Hf3Nb5Ru4 in I4/mmm, uniaxial strain ∥ [001]: +2%, transverse dimensions constant; vdW-DF; density of states N(E) averaged over approximately E_F ± 0.4 eV 0.830 states/eV per atom
AgMoNi2 in I4/mmm; TM; density of states N(E) averaged over approximately E_F ± 0.2 eV 1.049 states/eV per atom; average v_F 2.087 10⁵ m/s
MgOS5V2 in Cm; DFT-LDA (remark: doubtful: it includes the strain energy of another functional's geometry); ΔE_f -1.07 eV atom⁻¹
Y3ZrN4 in Cmmm; r2SCAN-L; ΔE_f -1.93 eV atom⁻¹
GaAl4P5 in I-4, +1% biaxial strain in the (110) plane, other dimensions held; r2SCAN+D3(BJ); average high-frequency dielectric constant 7.740; n_avg (long-wavelength limit, mean over directions) 2.782
ordered Si0.5Ge0.125Sn0.375 in P2; HSE12s (remark: without LO-TO splitting); highest optical phonon frequency at Γ 435 1/cm
Al2Bi3In2P in P3m1, with the lattice vectors of In2Al2PSb3; WC; computed E_g 0.00 eV
CuPtSb in F-43m; PET-MAD-S 1.6 (machine-learned potential); V/N 18.7 Å3/atom
PtRh5 in P4/mmm; DFT (PBEsol); V/N 13.8 Å3/atom
CsF5Sr2 in I4/mmm; r2SCAN meta-GGA; density 4.213 g cm⁻³; mean distance to the closest neighbouring atom 2.471 Å; lattice parameter a 4.718 Å; c 14.27 Å; average Sr-site bond length (5 nearest neighbors) 2.366 Å
AlN2Y in P3m1; MACE-MPA-0 (machine-learned potential); bulk modulus K 125 GPa
NbMoS3Se in P3m1, +0.75% uniaxial strain along [11-20]; GFN1-xTB (tight binding) (remark: doubtful: it relaxed to a cell whose proportions differ from the given one's by over 8%); density of states N(E) averaged over approximately E_F ± 0.2 eV 0.792 states/eV per atom; strain energy E_s 0.392 meV/atom; uniaxial stress σ (positive in tension) 0.851 GPa
CsS2Sc in P63/mmc, uniaxial strain ∥ [1-100]: -4.5%, transverse dimensions constant; HSE06 hybrid DFT (remark: without LO-TO splitting); highest optical phonon frequency at Γ 390 1/cm
La2PbTiO6 in R-3; MACE-MPA-0 (machine-learned potential); V/N 15.3 Å3/atom
HfVO4 in I41md; r2SCAN meta-GGA; density 7.269 g cm⁻³; mean distance to the closest neighbouring atom 1.936 Å; lattice parameter a 6.636 Å; c 6.088 Å; average distance from V to its 6 nearest neighbors 1.949 Å; average distance from Hf to its 6 nearest neighbors 2.069 Å
BaO6SiTe in P-6c2; DFT (PBEsol); CBM effective mass 0.55 m_0
B2CNi2Y in I4/mmm; DFT (PBEsol); density of states N(E) averaged over approximately E_F ± 0.2 eV 0.486 states/eV per atom; direction-averaged Drude plasma frequency 4.625 eV; in-plane Drude plasma frequency 4.806 eV; c-axis Drude plasma frequency 4.240 eV; directionally averaged resistivity–mean free path product 9.836 10⁻¹⁶ Ω m²; resistivity–mean free path product in the basal plane 9.078 10⁻¹⁶ Ω m²; vs observed: plasma energy = 4.25 eV (by reflectance and electron energy loss), plasma energy = 4.25 eV (reflectance and EELS)
half-Heusler GePdZr; PET-OMat-S (machine-learned potential); polycrystalline longitudinal sound velocity 5.011 km s⁻¹; transverse acoustic velocity v_T in polycrystalline form 2.568 km s⁻¹; elastic-constant Debye temperature T_D 317.7 K
Al2RhV5 in P-4m2; DFT-LDA; computed E_g 0.00 eV
ε-Au3In, -2% uniaxial deformation along [001]; PET-MAD-S 1.6 (machine-learned potential); lowest zone-centre optic mode frequency (negative when imaginary) 39.82 1/cm
ZnN6 in C2; DFT-LDA; computed E_g 3.77 eV
Be4CdTe5 in I-4m2; HSE06 hybrid DFT (remark: without LO-TO splitting); highest optical phonon frequency at Γ 522 1/cm
ordered Sc0.4In0.4Ga0.2N in R3m; HSE06 hybrid DFT (remark: doubtful: it includes the strain energy of another functional's geometry); ΔE_f -0.73 eV atom⁻¹
β-SeO2 in Pmc21, +0.8% biaxial strain in the (001) plane; PBE0; computed E_g 5.83 eV
BeCdS4Zn2 in R3m, biaxial ε_∥ = +3%, (0001) plane; DFT (PBEsol) (remark: without LO-TO splitting); highest optical phonon frequency at Γ 595 1/cm
AuHfInZn in F-43m; PET-OMAD-S (machine-learned potential); elastic stiffness coefficient c11 110.3 GPa; elastic stiffness coefficient c12 122.5 GPa; elastic stiffness coefficient c44 39.59 GPa
ordered AlP0.5Sb0.5 in R3m; vdW-DF2; computed direct band gap 0.256 eV
Ba2IrNZn in P4/mmm; HISS (remark: without LO-TO splitting); highest optical phonon frequency at Γ 813 1/cm
AgAl5 in Pmmm; DFT (PBEsol); density of states N(E) averaged over approximately E_F ± 0.2 eV 0.358 states/eV per atom
SeSiY2 in I41/amd; DFT (PBEsol) (remark: without LO-TO splitting); highest optical phonon frequency at Γ 290 1/cm
NbPt2 in Immm, +3% uniaxial deformation along [010]; r2SCAN meta-GGA; density of states N(E) averaged over approximately E_F ± 0.2 eV 0.518 states/eV per atom; average v_F 6.577 10⁵ m/s; strain energy E_s 9.414 meV/atom; uniaxial stress σ (positive in tension) 6.522 GPa
CaIn2O6Ti in R3; MACE-MPA-0+D3(BJ) (machine-learned potential); lowest zone-centre optic mode frequency (negative when imaginary) 121.4 1/cm